| Crystal | Symmetry | Case | lab value | Theory | Result |
|---|---|---|---|---|---|
| As1 Ni1 P1 | Cc | - | - | HSE06 | calculated band-gap energy 1.24 eV |
| Na2BaSiSe4 | I-42m | - | - | r2SCAN | E_f -1.36 eV/atom |
| Al3 Rh1 Si2 Th3 | P-62m | - | - | r2SCAN | total magnetic moment per atom 0.00 μ_B/atom |
| F3 Na1 Sn1 | R3c | - | - | PBEsol | volume per atom 16.8 Å³ per atom |
| As4 Ca3 Cu2 Mg2 | P-3m1 | temperature: 300 | - | r2SCAN+rVV10 | highest principal lattice thermal conductivity (LTC) at room temperature from an r2SCAN phonon BTE calculation 5.13 W m-1 K-1; lattice thermal conductivity along the least conductive direction at room temperature (dispersion-corrected r2SCAN) 2.78 W m-1 K-1; κL,max/κL,min (r2SCAN+vdW, 300 K) 1.8; average LTC at room temperature excluding isotope scattering, from r2SCAN Boltzmann transport calculations 4.40 W m-1 K-1; mean relative spectral width of the phonon modes at room temperature from Boltzmann transport theory at the r²SCAN level 1.2 %; Wigner coherence term as a fraction of the total lattice thermal conductivity at room temperature (r2SCAN, Boltzmann transport) 4 % |
| CuBeSe2 | P-4m2 | - | - | PBEsol | room-temperature resistivity 33.6 μΩ cm |
| Ho3 O3 Sb1 | C2/m | - | - | r2SCAN | modulus of rigidity 51 GPa; Young modulus 133 GPa |
| NaAuTe | P63/mmc | - | volume 25.54 Å³/atom (diffraction) | r2SCAN+rVV10 | volume per atom 25.7 Å³ per atom |
| C1 Cs1 F1 O3 Sn1 | P-6m2 | - | - | r2SCAN | ion-clamped dielectric constant (r²SCAN) 3.56 |
| Fe1 Li1 S2 | I-42d | - | - | r2SCAN+rVV10 | DOS effective mass of electrons mde 1.91 m_e; smallest principal value of the conduction-band effective mass tensor 1.88 m_e; maximum directional electron effective mass 2.41 m_e; energy of the next band above the CBM at the same k-point, relative to the CBM 0.37 eV; valence-band DOS effective mass 2.30 m_e; hole effective mass in the lightest direction 1.27 m_e |
| rock-salt BaSe | - | - | - | r2SCAN+rVV10 | hole effective mass in the heaviest direction 0.78 m_e; energy separation to the next band at the valence band maximum 0.00 eV; minimum energy separation to the next conduction band for states near the CBM 3.38 eV; minimum energy spacing between the highest and second-highest valence bands near the band edge 0.00 eV |
| AgP8I | P-1 | - | - | HSE06 | calculated minimum direct energy gap 1.41 eV; calculated electronic band gap Eg with SOC included 1.39 eV |
| Ba2 Pb1 | Pnma | - | - | r2SCAN+rVV10 | total magnetic moment per atom 0.00 μ_B/atom |
| C40 NbSi2 | P6222 | - | volume 14.60 Å³/atom (diffraction) | PBEsol, at 300 K with vibrations | V(300 K) from PBEsol including phonons 14.51 Å³ per atom |
| Cs1 F3 | Pa-3 | - | - | HSE06 | calculated band-gap energy 4.54 eV |
| Cr1 Li1 S2 | R3m | - | - | r2SCAN | total magnetic moment per atom 0.00 μ_B/atom |
| double perovskite Cs2AgAsCl6 | Fm-3m | - | - | r2SCAN+rVV10 | total magnetic moment per atom 0.00 μ_B/atom |
| I1 N1 Sr1 Zn1 | Cmcm | temperature: 300 | - | Boltzmann equation in PET-MAD, on a structure that the potential relaxed and DFT didn't | off-diagonal share of the lattice thermal conductivity at room temperature in an MLIP-based BTE calculation 2 %; proportion of heat-carrying phonon scattering due to 4-phonon interactions at room temperature (Peierls-Boltzmann equation, machine-learning force field) 13 %; κ-weighted median phonon MFP (MLIP, BTE, 300 K) 20.5 nm |
| Al1 Br4 Cl4 P1 | P-4m2 | - | - | r2SCAN+D4 | volume per atom 30.0 Å³ per atom |
| B1 Si2 Tc3 Zr3 | P-62m | - | - | PBEsol, quasi-harmonic to first order | average linear thermal expansion coefficient at room temperature (PBEsol) 6.3 10⁻⁶/K; average linear thermal expansion coefficient from 300 to 1000 K calculated with PBEsol 7.0 10⁻⁶/K; GGA-PBEsol mean Grüneisen coefficient at room temperature 1.57 |
| Ba2 Hg1 Sr2 | I4/mmm | - | - | PBEsol | E_f -0.24 eV/atom |
| vacancy-ordered double perovskite Cs2PdBr6 | - | - | - | r2SCAN+rVV10 | D_calc 4.80 g/cc; formation energy with respect to competing phases -57 meV atom⁻¹; atomisation energy per atom 2.85 eV/atom |
| Li2 Sb1 | Fm-3m | - | Li2 Sb1 (Mg2Ga type, P-62c): density 3.79 g/cm³ (directly measured density) | r2SCAN | D_calc 3.29 g/cc; formation energy with respect to competing phases 214 meV atom⁻¹; atomisation energy per atom 2.35 eV/atom; D(EF) 0.69 per eV per atom |
| Cu2 K1 S4 Ta1 | Ama2 | - | - | r2SCAN+rVV10, averaged at 300 K | direction-averaged hole mass 1.54 m_e |